Lattice constant a: calculated and measured

TmCo12B6 (R-3m)
- calculated, DFT-PBE: 9.365 Å
- measured: 9.435 Å (SrNi12B6 type, 298 K)

MgHoSn (I4/mmm)
- calculated, DFT-PBEsol: 4.371 Å
- measured: 4.358 Å (powder X-ray diffraction)

EuGe2 (P-3m1)
- calculated, DFT-PBEsol: 4.14 Å
- measured: 4.102 Å (hexagonal, EuGe2 type)
- measured: 4.095 Å (EuGe2 type, powder X-ray diffraction)

hexagonal DyH3O3
- calculated, DFT-PBE: 6.385 Å
- measured: 6.28 Å
- measured: 6.27 Å (hexagonal)
- measured: 6.25 Å (hexagonal)
- measured: 6.26 Å (hexagonal)

LiTmS2 (R-3m)
- calculated, DFT-PBEsol: 3.831 Å
- measured: 3.829 Å (α-NaFeO2 type, X-ray diffraction)

KSnAs (P63mc)
- calculated, DFT-PBEsol: 4.105 Å
- calculated, DFT-r2SCAN: 4.139 Å
- measured: 4.103 Å
- measured: 4.1 Å (298 K, powder XRD)
- measured: 4.102 Å (diffraction)

half-Heusler LiInGe
- calculated, DFT-PBEsol: 6.289 Å
- calculated, DFT-r2SCAN: 6.312 Å
- measured: 6.304 Å (MgAgAs type)

U2SbN2 (I4/mmm)
- calculated, DFT-PBEsol: 3.818 Å
- measured: 3.893 Å (diffraction)

La3Ta2N6 (I4/mmm)
- calculated, DFT-r2SCAN: 4.07 Å
- measured: 4.067 Å (293 K, diffraction)

Cu2Sb-type MnAlGe
- calculated, DFT-PBE: 3.892 Å
- calculated, DFT-r2SCAN: 3.859 Å
- calculated, DFT-PBEsol: 3.849 Å
- measured: 3.914 Å (Cu2Sb type)
- measured: 3.91 Å (tetragonal, X-ray diffraction)

α-Sr2VO4 (I4/mmm)
- calculated, DFT-r2SCAN: 3.799 Å
- calculated, DFT-PBEsol: 3.778 Å
- calculated, DFT-PBE: 3.827 Å
- measured: 3.837 Å (powder, 280 K, high-resolution synchrotron XRD)
- measured: 3.839 Å (powder, 305 K, synchrotron XRD)
- measured: 3.834 Å (tetragonal, polycrystal, powder X-ray diffraction)
- measured: 3.827 Å (powder, 20 K, high-resolution synchrotron XRD)

Hf2TlC MAX phase
- calculated, DFT-r2SCAN: 3.329 Å
- measured: 3.32 Å (Cr2AlC type (H-phase))

InGeTe3 (R-3)
- calculated, HSE06+D3: 7.119 Å
- calculated, r²SCAN+D3(BJ): 7.144 Å
- measured: 7.086 Å (single crystal, 293 K, single-crystal X-ray diffraction)

Tl2PtCl6 (Fm-3m)
- calculated, DFT-HSE06: 10.02 Å
- calculated, DFT-r2SCAN: 9.844 Å
- measured: 9.76 Å (K2PtCl6 type)
- measured: 9.775 Å (K2PtCl6 type)
- measured: 9.78 Å (K2PtCl6 type (J1_1))

GdPdBi (F-43m)
- calculated, DFT-HSE06: 6.723 Å
- calculated, DFT-PBE: 6.779 Å
- calculated, PBE0: 6.722 Å
- calculated, DFT (LDA): 6.598 Å
- calculated, DFT-PBEsol: 6.665 Å
- measured: 6.68 Å (single crystal, XRD on crystal facets)
- measured: 6.691 Å (300 K, powder X-ray diffraction)

K2As2SnS6 (P-3)
- calculated, DFT-PBEsol: 6.667 Å
- calculated, DFT-PBE: 6.783 Å
- calculated, DFT (LDA): 6.598 Å
- measured: 6.717 Å (single crystal, single-crystal X-ray diffraction)